Simulation summary

AlPO₄(10-10) [P3₁21] deposited on InGaZnO₄(11-20) [R3m]
functional: r2SCAN+rVV10 with HSE06 band edges
hole barrier from AlPO₄ into InGaZnO₄: -1.26 eV
electron barrier from InGaZnO₄ into AlPO₄: 3.59 eV

kesterite CZTS
functional: r2SCAN
K0: 77 GPa
expt.: bulk modulus 74 GPa (ordered kesterite, 300 K, high-pressure powder XRD)

In(101) [I4/mmm]/InGaO₃(0001) [P6₃/mmc] stack
functional: r2SCAN+rVV10
remark: this method failed a lab check: work of separation
work per unit area to separate the interface into two free surfaces: 0.642 J/m^2

MgZr3O [Pm-3m]
functional: r2SCAN
K0: 123 GPa

Pnma YF3(010) on Imma Zn2SnO4(100) [spinel (110)]
functional: r2SCAN+rVV10
work per unit area to separate the interface into two free surfaces: 0.833 J/m^2
shortest interfacial contact distance: 1.97 Å
interface dipole potential step ΔV: 0.284 eV

Zn0.3125Cd0.6875Se/Zn0.125Mg0.875Se on Zn0.375Cd0.625Se(001)
functional: HSE06+SOC
electron barrier from Zn₀.₃₁₂₅Cd₀.₆₈₇₅Se into Zn₀.₁₂₅Mg₀.₈₇₅Se: 0.943 eV
hole barrier from Zn₀.₃₁₂₅Cd₀.₆₈₇₅Se into Zn₀.₁₂₅Mg₀.₈₇₅Se: 0.748 eV
theoretical bandgap of Zn₀.₃₁₂₅Cd₀.₆₈₇₅Se: 1.57 eV
theoretical bandgap of Zn₀.₁₂₅Mg₀.₈₇₅Se: 3.26 eV

CaSnO₃(0001) [R-3]/PbTe(111) [Fm-3m] stack
functional: r2SCAN+rVV10
work per unit area to separate the interface into two free surfaces: 0.760 J/m^2
shortest interfacial contact distance: 2.28 Å
interface dipole potential step ΔV: -2.58 eV

junction between β-In₀.₂₅Ga₁.₇₅O₃ and β-Al₀.₅In₀.₂₅Ga₁.₂₅O₃, pseudomorphic on β-Al₀.₅In₀.₂₅Ga₁.₂₅O₃(001)
functional: a dielectric-dependent hybrid+SOC
remark: this method failed a lab check: barrier for holes
hole barrier from β-In₀.₂₅Ga₁.₇₅O₃ into β-Al₀.₅In₀.₂₅Ga₁.₂₅O₃: -0.0513 eV

P63/mmc V2AlC(0001) on Fm-3m SrO(100)
functional: r2SCAN+rVV10
shortest interfacial contact distance: 2.26 Å
interface dipole potential step ΔV: 3.89 eV

TaN(10-10) [P-6m2]/LaPd₃(100) [Pm-3m] stack
functional: r2SCAN+rVV10
work per unit area to separate the interface into two free surfaces: 2.37 J/m^2
shortest interfacial contact distance: 2.08 Å
ΔΦ (TaN relative to LaPd₃): 0.548 eV

ZnF₂(101) [P4₂/mnm]/Mg₂PN₃(100) [Cmc2₁] stack
functional: r2SCAN+rVV10
work per unit area to separate the interface into two free surfaces: 2.10 J/m^2
shortest interfacial contact distance: 1.88 Å
interface dipole potential step ΔV: 2.63 eV

W(110) [Pm-3n]/KNbO₃(010) [Amm2] Schottky contact
functional: r2SCAN+rVV10 with HSE06 band edges
remark: this method failed a lab check: a barrier's change between two metals on one substrate
n-SBH: -0.109 eV
p-SBH: 3.40 eV

Ni₂Si₂Y [P4/nmm]
functional: r2SCAN
volume: 14.7 A^3/atom
expt.: Ni2Si2Y (I4/mmm): volume 14.97 Å³/atom (diffraction)

InGaAs₂(100) [P-4m2] [zincblende (110)]/CuInSe₂(110) [I-42d] stack
functional: r2SCAN+rVV10
work per unit area to separate the interface into two free surfaces: 1.27 J/m^2
shortest interfacial contact distance: 2.35 Å
interface dipole potential step ΔV: -0.313 eV

Cmcm ScSi(010) on Amm2 BaTiO3(010)
functional: r2SCAN+rVV10
shortest interfacial contact distance: 1.96 Å
interface dipole potential step ΔV: -0.910 eV

Ti₅Si₃(10-10) [P6₃/mcm]/GaSb(110) [F-43m] Schottky contact
functional: r2SCAN+rVV10 with HSE06 band edges
remark: this method failed a lab check: a barrier's change between two metals on one substrate
n-SBH: 0.533 eV
p-SBH: 0.0817 eV

SrTiO₃(100) [Pm-3m]/ZnSe(100) [F-43m] stack, lattice match 2
functional: r2SCAN+rVV10
work per unit area to separate the interface into two free surfaces: 1.13 J/m^2
shortest interfacial contact distance: 1.92 Å
interface dipole potential step ΔV: -0.311 eV

Be2HfF8 [P4/nnc]
functional: r2SCAN
E_form: -3.74 eV/atom

CoNi [Pmma], (011) facet
functional: PBEsol
surface energy γ: 2.61 J/m^2

P42/mnm IrO2(101) on Fm-3m Li2Te(111), fit 4
functional: r2SCAN+rVV10
remark: this method failed a lab check: work of separation
work per unit area to separate the interface into two free surfaces: 1.40 J/m^2

MnTa₂ [I4/mcm]
functional: r2SCAN
K0: 189 GPa

CoPt(001) [P4/mmm]/SrS(100) [Fm-3m] stack
functional: r2SCAN+rVV10
remark: this method failed a lab check: work of separation
work per unit area to separate the interface into two free surfaces: 1.23 J/m^2

BP(111)B [F-43m] deposited on AlN(0001)A [P6₃mc]
functional: r2SCAN+rVV10 with HSE06 band edges
hole barrier from BP into AlN: 2.84 eV
electron barrier from AlN into BP: -0.857 eV

junction between GaAs₀.₅₆₂₅Sb₀.₄₃₇₅ and AlP, pseudomorphic on Al₀.₀₆₂₅Ga₀.₉₃₇₅As(001)
functional: HSE06+SOC
electron barrier from GaAs₀.₅₆₂₅Sb₀.₄₃₇₅ into AlP: -0.508 eV
hole barrier from GaAs₀.₅₆₂₅Sb₀.₄₃₇₅ into AlP: 1.52 eV
theoretical bandgap of GaAs₀.₅₆₂₅Sb₀.₄₃₇₅: 0.868 eV
theoretical bandgap of AlP: 1.88 eV